compound & method & calculated smallest direct gap [eV] & experiment \\
\hline
greenockite (CdS) & HSE06 & 1.987 & band gap 2.42 eV \\